At the DFT (PBE) level, EuGe2-type CaSi2 (P-3m1) shows a formation energy of -0.37 eV per atom. In experiments on CaSi2 (C12, R-3m), the formation enthalpy is -151 kJ/mol (298 K).
At the rev-vdW-DF2 level, TaRuRhCu (P4mm) shows a formation energy of -0.28 eV per atom.
At the r2SCAN meta-GGA level, Zr2AlN (P63/mmc) shows a formation energy of -1.21 eV per atom.
According to PET-OMAD-S (machine-learned potential), Hf3Be (P63/mmc) has a formation energy of 0.11 eV per atom.
According to r2SCAN meta-GGA, IrCuAl2 (P4/mmm) has a formation energy of -0.64 eV per atom.
At the r2SCAN meta-GGA level, β1-trinickel silicide shows a formation energy of -0.44 eV per atom. In the lab, it shows a formation enthalpy of -149.1 kJ/mol, or -0.3863 eV/atom (298 K).
According to DFT (PBEsol), InGa3Sb4 (P-43m) has a formation energy of -0.10 eV per atom.
According to DFT (PBE), GeSiC2 (P-4m2) has a formation energy of 0.11 eV per atom.
At the DFT (PBE) level, WMoN2 (P-6m2) shows a formation energy of -0.23 eV per atom.
At the PET-OMAD-S (machine-learned potential) level, AlScIn2N4 (R-3m) shows a formation energy of -0.69 eV per atom.
At the PET-MAD-S 1.6 (machine-learned potential) level, wurtzite boron phosphide (P63mc) shows a formation energy of -0.47 eV per atom. Measurements on BP (cubic, F-43m) find a formation enthalpy of -115.5 kJ/mol (298 K).
At the DFT (PBEsol) level, A15 Mo3Ga (Pm-3n) shows a formation energy of -0.20 eV per atom. In the lab, Mo3Ga (Pm-3n) shows a formation enthalpy of -66.4 kJ/mol (powder, high-temperature direct synthesis calorimetry).